Simulation summary

Compound & Space group & System & experimental value & Method & Result \\
\hline
CsScHgBr$_{6}$ & P312 & at 1 GPa & - & HSE06 hybrid DFT & theoretical smallest direct gap 3.193 eV \\
α-cristobalite SiO$_{2}$ & - & +2% uniaxial strain along [001] & unstrained SiO2 (P42/mnm): optical gap 8.75 eV (single crystal, 290 K, optical absorption threshold) & HSEsol & theoretical smallest direct gap 7.359 eV \\
K$_{2}$PtSe$_{2}$ & Immm & +2.25% shear strain between [100] and [010] & - & DD-PBE0 & theoretical smallest direct gap 2.817 eV \\
N & C2/c & - & N2 (Pa-3): optical gap 8.5 eV (film, 6 K, VUV absorption) & HSE06+D3(BJ) & theoretical smallest direct gap 9.697 eV \\
CsNaZnS$_{2}$ & I$\bar{4}$m2 & - & - & TPSS & theoretical smallest direct gap 2.128 eV \\
Be$_{3}$Cd$_{3}$SeTe$_{5}$ & P3m1 & - & - & r2SCAN+D4+SOC & theoretical smallest direct gap 0.968 eV \\
ilmenite-type ZnTiO$_{3}$ & R$\bar{3}$ & - & band gap 3.1 eV & r2SCAN+rVV10 & theoretical smallest direct gap 3.496 eV \\
InHBr & Immm & - & - & GGA-PBEsol & theoretical smallest direct gap 1.567 eV \\
ordered Cd$_{0.6}$Hg$_{0.4}$S & R3m & -1% uniaxial strain along [0001] & - & CAM-B3LYP & theoretical smallest direct gap 3.604 eV; elastic strain energy 0.628 meV per atom; uniaxial stress (tension positive) -0.780 GPa \\
MgCd$_{2}$HgTe$_{4}$ & Amm2 & - & - & r2SCAN+D3(BJ) & theoretical smallest direct gap 0.852 eV \\
ScAuSi & F$\bar{4}$3m & - & - & HSE06 hybrid DFT & theoretical smallest direct gap 1.972 eV \\
TaRuSb & F-43m & - & - & r2SCAN meta-GGA & theoretical smallest direct gap 2.157 eV \\